First-principles data

- Li4HfIrO6 [C2]: r2SCAN meta-GGA hole effective mass along a direction 4° from [10−1] 2.9 m₀, hole effective mass along a direction 4° from [101] 4.5 m₀, hole effective mass along b 9.4 m₀
- Ag5Zn intermetallic [Cm, #8]: r2SCAN meta-GGA V/N 16.8 Å^3/atom
- Rb3HBrCl [P2_1/m, #11]: r2SCAN+rVV10 conduction-band effective mass 0.97 m₀
- VFeGe (vanadium iron germanide) [Ima2, #46]: r2SCAN meta-GGA formation enthalpy -0.20 eV per atom
- triiron nitride [C222_1, #20]: r2SCAN meta-GGA mean Bader charge on iron atoms 0.50 e, mean Bader charge on nitrogen atoms -1.49 e
- Y3Pd2Au [Cmmm]: r2SCAN meta-GGA interband contribution to ε_2 at 3 eV 4.6, interband contribution to ε_2 at 5 eV 11
- NaPaI4 [C2/m]: r2SCAN+rVV10 E above hull 48 meV per atom, cohesive energy per atom 3.49 eV per atom, density 5.34 g/cm³, formation energy E_f calculated with spin–orbit coupling (SOC) -1.162 eV per atom
- Cs3Cr2I9 [R-3c]: r2SCAN+U+rVV10 V/N 40.1 Å^3/atom; vs experiment: volume 42.49 Å³/atom (diffraction)
- beta-potassium carbonate: HSE06 hybrid DFT calculated direct band gap 5.79 eV, calculated band gap in the presence of spin-orbit coupling 5.79 eV
- LiMn2Cr3O8 [R3m]: r2SCAN+U per-atom electron population of the occupied Mn(3d) states 5.0, band center ε_3d − E_VBM of occupied Mn states -3.49 eV, per-atom electron population of the occupied Cr(3d) states 4.1, band center ε_3d − E_VBM of occupied Cr states -2.28 eV, per-atom electron population of the occupied O(2p) states 5.0, band center ε_2p − E_VBM of occupied O states -3.84 eV
- C22H16F6N4O8S2U [P-1, #2]: r2SCAN meta-GGA r2SCAN gap without SOC 2.03 eV
- BaTa2F12 (barium tantalum fluoride) [P1, #1]: r2SCAN meta-GGA E above hull 25 meV per atom, cohesive energy per atom 5.57 eV per atom, density 4.86 g/cm³, formation energy E_f calculated with spin–orbit coupling (SOC) -3.670 eV per atom